AsS2 in C2, temperature: 300
functional: Boltzmann equation in the hybrid HSE06+D3
remark: relaxed again to a b axis 6% shorter than its try's
directionally averaged HSE06 κL at room temperature: 1.83 W/m·K
phonon thermal conductivity κph in the direction where it is lowest, from the Boltzmann equation with HSE06 at room temperature: 0.49 W/m·K
anisotropy factor κ_lat(max)/κ_lat(min) at room temperature from the BTE with the HSE06 hybrid functional: 6.20
HSE06 mean relative line width of the phonon modes at room temperature from the Peierls-Boltzmann equation: 2.35 %
fractional contribution of the wave-like channel to κph at room temperature (BTE, HSE06 force constants): 7.67 %

(301) FeNi8 surface in I4/mmm
functional: r2SCAN
vacuum work function: 4.94 eV

ordered Mg0.2Cd0.8O in I-4
functional: r2SCAN
bulk modulus B: 111 GPa

ScHf3N in Pmn2_1
functional: the bands' velocities (r2SCAN, with PBEsol's spin-orbit correction)
plasma energy ħω_p calculated with r2SCAN, including any SOC shift: 1.81 eV

ordered Sc0.125Al0.875N in Cm
functional: HSE06
calculated bandgap: 5.38 eV

ordered Hg0.5Zn0.5Se in I-42d
functional: r2SCAN+rVV10
G: 20 GPa
Young's modulus (Y): 54 GPa

Y5Ge6 in Cmmm
functional: r2SCAN
calculated density: 5.95 g/cc
E_compound − E_competing phases: 45 meV per atom
cohesive energy Ec: 4.85 eV atom⁻¹
total DOS at the Fermi energy: 0.38 per eV per atom

Ba3Lu2O6 in Cmce
functional: HSE06
calculated bandgap: 3.87 eV

CaMgSn2As4 in I-4, temperature: 300
functional: Boltzmann equation in PET-MAD, on a structure that the potential relaxed and DFT didn't
isotropic average of the lattice thermal conductivity κl at room temperature from MLP-based BTE calculations: 2.33 W/m·K
maximum directional lattice thermal conductivity κ_lat at room temperature (BTE with MLIP force constants): 2.54 W/m·K
κL along the lowest-κ direction at room temperature (MLIP, BTE): 1.91 W/m·K
lattice thermal conductivity anisotropy ratio κ_max/κ_min at room temperature (BTE, machine-learned potential): 1.33
isotropic average of κl at room temperature in the absence of isotopic disorder (MLFF-based Boltzmann transport calculation): 2.35 W/m·K
mode-averaged relative phonon linewidth ⟨Γ/ω⟩ (MLFF + BTE, 300 K): 2.10 %

RbAuS3 in C2/c
functional: r2SCANh
calculated Eg (direct): 2.95 eV
calculated density: 4.40 g/cc
E_compound − E_competing phases: 18 meV per atom

magnesium telluride in Fm-3m
functional: r2SCAN
G: 34 GPa
Young's modulus (Y): 83.1 GPa

CaCuSn in Imm2
functional: r2SCAN
formation energy from the elements: -0.50 eV atom⁻¹

Pd4S in P-421c
functional: revTPSS
formation energy from the elements: -0.17 eV atom⁻¹
lab value: formation enthalpy -67 kJ/mol (298 K)

Ba2Pd12As7 in P-3
functional: r2SCAN
calculated density: 9.11 g/cc
E_compound − E_competing phases: 35 meV per atom
cohesive energy Ec: 4.09 eV atom⁻¹
total DOS at the Fermi energy: 0.58 per eV per atom

rutile-type zirconium(IV) oxide
functional: HSE06
atomic volume: 12.8 Å3/atom
lab value: ZrO2 (P21/c): volume 11.73 Å³/atom (298 K, diffraction)

(0001) K6CoS4 surface in P6_3mc
functional: r2SCAN
remark: may be polar
surface energy: 0.37 J/m²

La2O2Te in P-3m1
functional: an optimally tuned hybrid with spin-orbit coupling
calculated bandgap: 2.27 eV

AgHg2AlS4 in I-4
functional: r2SCAN+rVV10
bulk modulus B: 67 GPa

Ca3Au2Bi2 in Cmmm, gap: HSE06, wavelength: 248, period: 100, width: 30, height: 150
functional: PBEsol, with independent particles
refractive index n of the film at 248 nm: 1.35
imaginary refractive index k of the film at 248 nm: 1.98

CaAl12O19 in P63/mmc
functional: DD-r2SCANH
calculated bandgap: 8.36 eV

Mg8ZnN6 in P6_3/mcm
functional: r2SCAN
total magnetic moment per atom: 0.00 Bohr magnetons per atom

hexagonal perovskite Ba5Nb4O15
functional: HSE06
calculated Eg (direct): 4.26 eV
calculated SOC-corrected band gap: 4.23 eV
calculated density: 6.28 g/cc
E_compound − E_competing phases: -21 meV per atom
lab value: smallest direct gap 3.9 eV (powder, diffuse reflectance), band gap 3.59 eV (powder, UV-vis diffuse reflectance)

ordered In0.5Al0.5P in P-4m2
functional: r2SCAN
calculated density: 3.68 g/cc
E_compound − E_competing phases: 14 meV per atom
cohesive energy Ec: 3.74 eV atom⁻¹

Na3In2Sn in P21/m
functional: the Boltzmann equation for a metal (on r2SCAN's electron-phonon coupling, with PBEsol's spin-orbit correction)
electron λ_mfp (300 K, r2SCAN, any SOC correction applied): 7.8 nm
electron-phonon resistivity ρe-ph at room temperature: 45.94 μΩ·cm
r2SCAN resistivity of a square wire of width 8 nm at room temperature, including any spin-orbit correction: 64.4 μΩ·cm
electron transport relaxation time τtr at room temperature (Drude model, r2SCAN, incl. any SOC correction): 11.5 fs
resistivity anisotropy ρ_max/ρ_min (r2SCAN, with any spin-orbit correction): 3.08
phonon-limited resistivity at room temperature along the most conductive direction (r2SCAN, with any spin-orbit correction): 34.73 μΩ·cm

ordered Hf0.25Zr0.75N in P-6m2, spin-orbit: if heavy
functional: the Boltzmann equation for a metal (r2SCAN, scaled by Ziman's formula, with PBEsol's spin-orbit correction)
phonon contribution to the resistivity at 77 K from Ziman's formula with the r2SCAN functional and any spin-orbit coupling (SOC) correction: 2.67 μΩ·cm

NaInTe2 in I4/mcm
functional: r2SCAN+rVV10
calculated density: 5.29 g/cc
E_compound − E_competing phases: -20 meV per atom
cohesive energy Ec: 2.93 eV atom⁻¹

PbPdF6 in R-3
functional: r2SCAN
calculated density: 5.75 g/cc
E_compound − E_competing phases: 23 meV per atom
cohesive energy Ec: 3.44 eV atom⁻¹

ordered PtIn0.5Ga0.5 in Pmmn, wavelength: 920, thickness: 10
functional: r2SCAN
b* color value (+ yellow, − blue): 2
metric chroma (C*): 2
planar-surface αs: 38 %
daylight transmittance at a film thickness of 10 nm: 29 %
spectral bandwidth of optical hyperbolicity: 0.00 eV
ΔR between polarizations at 920 nm: 30 points

dithallium selenide in P-3m1
functional: HSE06+D3
total magnetic moment per atom: 0.00 Bohr magnetons per atom

ordered Ge0.125Si0.875 in P-43m
functional: DD-RSH-CAM with spin-orbit coupling
calculated DD-RSH-CAM minimum direct gap minus fundamental gap: 0.00 eV

(211) Rh6In2Si surface in Fm-3m
functional: r2SCAN
surface energy: 1.59 J/m²

1T-stannic selenide in P-3m1
functional: HSE06
calculated bandgap: 1.30 eV
lab value: band gap 1.03 eV